Simulation summary

According to r2SCAN meta-GGA, VWS3Te (P3m1) (same cell size and shape as TaWS3Te) has a density of states within about 0.2 eV of the Fermi level of 0.174 states/eV per atom, a spin polarisation near the Fermi level of 37.17 % and a largest spin moment on one atom of 1.211 μB.

At the PET-OMat-S (machine-learned potential) level, SnSi11 (P-4m2) (biaxial ε∥ = +2%, (001) plane) shows a volume of 22.0 Å³ per atom.

At the MACE-MPA-0+D3(BJ) (machine-learned potential) level, La5YO9 (P3m1) (+2.4% biaxial strain in the (0001) plane) shows an energy relative to the unstrained cell of 11.01 meV/atom and a mean in-plane stress, positive in tension of 4.568 GPa.

According to DFT (PBE), O3-sodium nickel oxide (R-3m) has a net magnetic moment of 0.25 μB per atom.

At the optB88-vdW level, Cr3Si (Pm-3n) shows a volume of 11.4 Å³ per atom. In experiments on it, the volume is 11.81 Å³/atom (diffraction).

According to r2SCAN meta-GGA, HfZrN2 (P-6m2) (remark: doubtful) has a mean Fermi velocity of 5.910 10⁵ m/s.

At the PET-OMat-S (machine-learned potential) level, Fe2CoNiB2 (Fmm2) (biaxial ε∥ = +1.5%, (001) plane) shows an energy relative to the unstrained cell of 4.883 meV/atom and a mean in-plane stress, positive in tension of 5.739 GPa.

At the DFT (PBEsol) level, SbGaPAs (Pmm2) shows a lowest optical phonon at the zone centre (negative if imaginary) of 35.88 cm⁻¹.

At the DFT (PBEsol) level, an ultrathin sheet of SnGeSe2 (uniaxial strain εyy = +1.6%, y in-plane and ⊥ shortest lattice vector) shows an energy relative to the unstrained cell of 0.574 meV/atom and a uniaxial stress, positive in tension of 0.297 N/m.

According to PBE+D3(BJ), BiNbBr8 (C2/m) (ε_biax = +1.5% in the (001) plane, all other strains zero) has a theoretical band gap of 0.38 eV.

According to DFT (PBEsol), RuCo2Si6 (P-3m1) (under uniaxial strain of -1.5% in the [0001] direction) has a theoretical band gap of 0.00 eV.

At the DFT (PBEsol) level, GeSi2P4 (P21/m) shows a volume of 21.9 Å³ per atom.

According to DFT (PBE), an ultrathin sheet of ZrSeTe (same cell size and shape as MoSeTe) (remark: doubtful) has a work function of 4.41 eV.

At the DFT (PBE) level, ScHf5 (P-62m) (3 GPa) shows a lattice constant a of 5.513 Å, a lattice constant c of 5.001 Å, a density of 11.83 g/cm³, a mean distance to the nearest neighbour of 3.099 Å, a shortest distance from Hf to its first shell of neighbours of 3.094 Å and a longest distance from Hf to its first shell of neighbours of 3.234 Å.

According to RPBE, Zr4Ir7Co (C2/m) (remark: doubtful: it includes the strain energy of another functional's geometry) has a formation energy of -0.64 eV per atom.

According to DFT-LDA, InGa3S4 (P3m1) has a theoretical band gap of 1.19 eV.